Compound	Space group	Method	Volume per atom [Å^3/atom]	experimental value
Rb2MgCrH6 (rubidium magnesium chromium hydride)	P-3m1	r²SCANh	15.8	-
Zn2CdTe3 (zinc cadmium telluride)	Cmc2_1	r2SCAN	30.6	-
Sr2SnS3 (strontium tin sulfide)	C2/c	PET-MAD-S 1.6 (machine-learned potential)	27.1	-
In3Ga2P5 (indium gallium phosphide)	Imm2	HSE06	23.5	-
rhombohedral PZO	R3c	MACE-MPA-0 (machine-learned potential)	15.1	PbZrO3 (Pbam): volume = 14.27 Å³/atom (100 K, diffraction)
NbMoRuC (niobium molybdenum ruthenium carbide)	P-6m2	PET-MAD-S 1.6 (machine-learned potential)	13.3	-
TiSn2S2Te3Se	Cm	rev-vdW-DF2	27.1	-
Pd-Sn-Pb compound Pd7Sn7Pb	Pm	r2SCAN	20.4	-
Zr2Pt12CuAg	I4/mmm	PBEsol	15.3	-
Cu2SiS3	Imm2	r2SCAN	17.4	-
Sr6AsP2At3	C2/m	HSE06	36.5	-
CoNiB2 (cobalt nickel boride)	Pmc2_1	r2SCAN	7.7	-
CsRbNb2N4	F-43m	BEEF-vdW	22.3	-
scandium tantalate (ScTaO4)	P2_1	PBEsol	10.8	-
HfWNiSi3 (hafnium tungsten nickel silicide)	Pm	r2SCAN	14.7	-
Hf-Pt compound HfPt8	C2/m	GFN1-xTB (tight binding)	18.1	-
La4Hf3	I4/mmm	PBEsol	27.8	-
Ba-Mg-Cu compound BaMgCu2	P6_3/mmc	PBEsol	23.9	-
Co-Pd compound CoPd2	Immm	r2SCAN	13.9	-
MgAgLa4HgSn	Pmmm	r2SCAN	30.0	-
LaFI2	P6_3/mmc	SevenNet-0+D3(BJ) (machine-learned potential)	30.7	-
V-W-Mo compound V3W3Mo2	Immm	r2SCAN	14.7	-
Pb4STeSe2	P2_1/m	PBEsol	28.7	-
CrB-type YSi	Cmcm	PBEsol	21.1	-